DFT results

## ZrS2Br2, Sb replacing S (SbS) (site 1 of 2) in a sheet, 8.33% Sb doping
HISS results
remark: doubtful
electron affinity: 4.8 eV

## Si4C in I41/amd, As substituting for Si (next to 2 C), 1 in 40
PBEsol results
substitution energy: 0.6 eV

## In2S3 in I4_1md, No. 109
HSE06 results
calculated largest spacing between adjacent energy levels near the Fermi level: 2.925 eV
calculated gap between the highest occupied and lowest unoccupied levels: 2.925 eV
lab value: In2S3 (beta, tetragonal, I41/amd): band gap 2.0 eV (single crystal, optical absorption)

## ScZrNi2 in Fm-3m, No. 225
mBEEF results
mean density of states in a window of roughly ±0.4 eV centred on E_F: 0.826 states/eV per atom